First-principles data

* L12 Pd3Pt [Pm-3m]: EAM (force field) volume 14.6 Å^3/atom
* ordered CdSe0.5Te0.5 [P3m1]: bond-order (force field) volume 30.7 Å^3/atom
* δ-SnAu: SevenNet-l3i5 (machine-learned potential) volume 23.9 Å^3/atom; vs experimental value: volume 22.35 Å³/atom (diffraction)
* dicalcium nitride [R-3m]: r2SCAN meta-GGA volume 24.1 Å^3/atom; vs experimental value: volume 24.02 Å³/atom (298 K, diffraction)
* IrTiSi2 [Pmn21]: PET-MAD-S 1.6 (machine-learned potential) volume 14.1 Å^3/atom
* InAl2NP2 [Pm]: GGA-PBEsol volume 18.2 Å^3/atom
* AlGa5P6 [Cm]: GGA-PBE volume 21.0 Å^3/atom
* GaAl3In2N6 [Cm]: PET-OMAD-S (machine-learned potential) volume 12.1 Å^3/atom
* ordered Ge0.5Si0.5O2 [Cmmm]: GGA-PBE volume 8.9 Å^3/atom
* ScSi2NbO8 [I-4m2]: GGA-PBEsol volume 10.4 Å^3/atom
* In4PAs3 [Pm]: MACE-MPA-0 (machine-learned potential) volume 28.9 Å^3/atom
* ordered Sn0.5Ge0.5Te [R3m]: SevenNet-l3i5 (machine-learned potential) volume 30.6 Å^3/atom
* HfVS4 [P2/m]: PBE+D3(BJ) volume 18.8 Å^3/atom
* TaZrCN [R3m]: GGA-PBE volume 11.7 Å^3/atom
* CuNiCoMo [I-4m2]: PET-OMat-S (machine-learned potential) volume 12.0 Å^3/atom
* Ni4Fe3 [C2/m]: SevenNet-0 (machine-learned potential) volume 11.0 Å^3/atom
* ordered Zr0.5Ti0.5Li [Imma]: GGA-PBEsol volume 19.6 Å^3/atom
* ordered Hf0.5Ti0.5O2 [P4/nbm]: GGA-PBE volume 10.6 Å^3/atom
* NbTaC [P3m1]: GGA-PBE volume 14.1 Å^3/atom
* ZrSi2N4 [Pm]: GFN1-xTB (tight binding) volume 12.7 Å^3/atom
* Al2GaBP4 [Pm]: GGA-PBE volume 18.4 Å^3/atom
* Al4GeO8 [C2/m]: MACE-MPA-0+D3(BJ) (machine-learned potential) volume 10.0 Å^3/atom
* CuCoCr [Imm2]: GGA-PBEsol volume 10.7 Å^3/atom
* Hf3P2S3 [P-62m]: revPBE volume 19.9 Å^3/atom
* In6Se3TeS2 [Cm]: PET-OMat-S+D3(BJ) (machine-learned potential) volume 29.4 Å^3/atom
* Pd3In [Pm-3m]: MACE-MPA-0 (machine-learned potential) volume 16.8 Å^3/atom
* Al4Ti [Immm]: CHGNet 0.3.0 (machine-learned potential) volume 16.1 Å^3/atom
* zinc metastannate [C2/m]: GGA-PBE volume 12.8 Å^3/atom
* HfZrTi2Ge4Si4 [C2]: GGA-PBEsol volume 15.8 Å^3/atom
* zirconium silicate [F-43m]: PW91 volume 23.9 Å^3/atom; vs experimental value: ZrSiO4 (I41/amd): volume 10.99 Å³/atom (diffraction)
* titanium nitride: GGA-PBE volume 9.6 Å^3/atom; vs experimental value: volume 9.49 Å³/atom (diffraction)
* AlInB10As12 [Cm]: GGA-PBEsol volume 15.4 Å^3/atom